Cs2PdI2Cl4 (space group I4/mmm) by DFT-r2SCAN => average volume per atom 33 Å3/atom [expt.: volume 33.15 Å³/atom (diffraction)]
cubic Al4P3N (space group Pm-3m, #221) by DFT-r2SCAN => average volume per atom 14 Å3/atom
AuO (space group C2/c) by MACE-MPA-0 (machine-learned potential) => average volume per atom 17 Å3/atom
HgZn3STe3 (space group Amm2) by DFT-HSE06 => average volume per atom 28 Å3/atom
tetragonal titanium hafnium niobium carbide (TiHfNbC3) (space group I4mm, #107) by DFT-PBEsol => average volume per atom 11 Å3/atom
orthorhombic ordered Ga2S2Te0.25Se0.75 (space group Pmm2, #25) by DFT-PBEsol => average volume per atom 25 Å3/atom
orthorhombic CoTeO3 (space group Pnma, #62) by PET-OMat-S (machine-learned potential) (remark: not the ground state) => average volume per atom 12 Å3/atom
cubic zirconium boride (ZrB12) (space group Fm-3m, #225) by DFT-PBEsol => average volume per atom 8 Å3/atom [expt.: volume 7.81 Å³/atom (140 K, diffraction)]
orthorhombic beryllium cadmium selenide (Be2CdSe3) (space group Fdd2, #43) by DFT-PBEsol => average volume per atom 20 Å3/atom
triclinic NbSe2Cl2 (space group P-1, #2) by r2SCAN+D3(BJ)-ATM => average volume per atom 24 Å3/atom [expt.: volume 23.68 Å³/atom (diffraction)]
tetragonal strontium iridium tin antimonide (SrIr2SnSb) (space group P4/nmm, #129) by DFT-r2SCAN => average volume per atom 22 Å3/atom
Ba4Mg4Si3Ge (space group Pm) by DFT-r2SCAN => average volume per atom 28 Å3/atom
cubic Rb3TeF (space group Pm-3m, #221) by DFT (LDA) => average volume per atom 31 Å3/atom
hexagonal lanthanum silver aluminum germanide (La3AgAl3Ge2) (space group P-62m, #189) by DFT-r2SCAN => average volume per atom 23 Å3/atom
YScFe2CGe2 (space group Cm) by DFT-PBEsol => average volume per atom 15 Å3/atom
triclinic ordered LaSe1.75S0.25 (space group P1, #1) by DFT-HSE06 => average volume per atom 26 Å3/atom
orthorhombic Ba-Mg-Pt-Au compound BaMg2PtAu (space group Fmm2, #42) by DFT-PBEsol => average volume per atom 23 Å3/atom
triclinic CsGaC2O6 (space group P-1, #2) by MACE-MPA-0 (machine-learned potential) => average volume per atom 14 Å3/atom
triclinic copper niobium oxide (Cu3Nb2O8) (space group P-1, #2) by DFT-PBEsol (remark: not the ground state) => average volume per atom 11 Å3/atom
monoclinic strontium indium arsenide (Sr3In2As4) (space group C2/m, #12) by DFT-HSE06 => average volume per atom 31 Å3/atom
AuSn4Sb5 (space group Fmmm) by DFT-r2SCAN => average volume per atom 28 Å3/atom
orthorhombic Zr-Ag-In-Sn compound Zr2Ag2InSn3 (space group Fmmm, #69) by DFT-PBEsol => average volume per atom 21 Å3/atom
orthorhombic ordered NbW0.5Mo1.5 (space group Cmmm, #65) by r2SCAN+SOC => average volume per atom 16 Å3/atom
WMo4S10 (space group Cm) by PET-OMat-S+D3(BJ) (machine-learned potential) => average volume per atom 18 Å3/atom